Calculated properties

BLYP predicts that NaYAsBr in R3m (at 4 GPa) has a mean atomic volume of 26.1 Å³/atom.
DFT-PBE gives ZrTa3Nb4N8 (zirconium tantalum niobium nitride) in P3m1 (biaxial ε_∥ = +0.75%, (0001) plane) a mean atomic volume of 11.0 Å³/atom.
r2SCAN+rVV10 gives Pb2SSe in Amm2 a mean atomic volume of 27.2 Å³/atom.
DFT-PBE predicts that RuRhAl2 intermetallic in Fm-3m has a mean atomic volume of 13.6 Å³/atom.
DFT-r2SCAN gives Ta2W3Ge2Si8 in Fmm2 (biaxial ε_∥ = +1%, (001) plane) a mean atomic volume of 14.4 Å³/atom.
DFT-PBEsol predicts that Ba3SrSn4O12 (barium strontium tin oxide) in Pmm2 (ε_[100] = -2.4%, uniaxial) has a mean atomic volume of 13.7 Å³/atom.
DFT-PBE gives Mg17La2 in P63/mmc (-1% biaxial strain in the (11-20) plane) a mean atomic volume of 24.5 Å³/atom. Measurements on unstrained Mg17La2 (P63/mmc) find a volume of 25.05 Å³/atom (diffraction).
PET-OMat-S (machine-learned potential) gives CaCu5-type lanthanum pentanickel in P6/mmm (biaxial ε_∥ = -1.5%, (11-20) plane) a mean atomic volume of 14.0 Å³/atom. In the lab, unstrained LaNi5 (P6/mmm) shows a volume of 14.42 Å³/atom (diffraction).
DFT-PBEsol predicts that TiW2NbO8 (titanium tungsten niobium oxide) in Pmmm has a mean atomic volume of 11.0 Å³/atom.
PET-MAD-S 1.6 (machine-learned potential) gives Cu5CoSn2 in Pmm2 a mean atomic volume of 13.6 Å³/atom.
MACE-MPA-0 (machine-learned potential) gives Ti2WGe6 in C222 (+1.5% biaxial strain in the (001) plane) a mean atomic volume of 16.1 Å³/atom.
DFT-PBE gives LuFeAl2O6 in R32 (remark: not the ground state) a mean atomic volume of 9.8 Å³/atom.
PET-OMat-S (machine-learned potential) gives Hf5NbCN5 in P3m1 (at 8 GPa) a mean atomic volume of 11.4 Å³/atom.
PET-OMAD-S (machine-learned potential) predicts that In2GaSb3 (indium gallium antimonide) in P3m1 has a mean atomic volume of 32.6 Å³/atom.
PET-OMat-S (machine-learned potential) gives In6NSb5 in P-4m2 a mean atomic volume of 32.2 Å³/atom.
DFT-PBE gives La2PbSiO6 in I4/m a mean atomic volume of 13.8 Å³/atom.